triclinic Fe7Co4Ga [P-1], (122) surface plane; r2SCAN; vacuum work function: 4.83 eV
monoclinic Mg2NbN3 [C2/c]; r2SCAN; formation energy from the elements: -1.22 eV/atom
trigonal CaBi2O6 [P-31m]; r2SCAN; magnetic moment: 0.00 μB per atom
monoclinic Ag3NiF6 [P21/c]; r2SCAN+U; computed energy band gap: 0.29 eV
Sr2PtO3 [Immm]; r2SCAN; mass density: 7.59 g/cm³; energy above the convex hull of competing phases: 22 meV per atom; atomisation energy per atom: 5.23 eV/atom
tetragonal Zn5TeSe4 [I-4m2]; HSE06+D3; magnetic moment: 0.00 μB per atom
Ag2Al2Te3S [C2], (11-1) surface; r2SCAN+rVV10; surface energy γ: 0.46 J/m²
orthorhombic Na3AlAs2 [Ibam]; r2SCAN; bulk modulus K: 25 GPa
orthorhombic Mo3Mn3B8 [Pmm2], (015) surface plane; r2SCAN; surface energy γ: 2.23 J/m²
Mg3NiO4 [R-3m]; r2SCAN+U; volume: 9.2 Å³/atom
monoclinic Na3BS3 [C2/c]; r2SCAN; computed minimum direct band gap: 3.06 eV
tetragonal Fe3Rh4Ga [P4/mmm]; r2SCAN; mass density: 10.06 g/cm³; energy above the convex hull of competing phases: 1 meV per atom; atomisation energy per atom: 5.22 eV/atom; D(EF): 0.64 per eV per atom
tetragonal Na3BeH5 [I4/mcm]; r2SCAN; mass density: 1.40 g/cm³; energy above the convex hull of competing phases: 6 meV per atom; atomisation energy per atom: 2.38 eV/atom
orthorhombic NaTi2O4 [Pnma], (100) surface plane; r2SCAN; vacuum work function: 2.07 eV
wurtzite BP; r2SCAN+rVV10; formation energy from the elements: -0.48 eV/atom; vs measured: BP (F-43m): formation enthalpy = -115 kJ/mol (give or take 0.024, from β-rhombohedral boron and white phosphorus, at 298 K, by fluorine combustion calorimetry)
Pd2AuIn2 [Cmc21]; r2SCAN; volume: 18.1 Å³/atom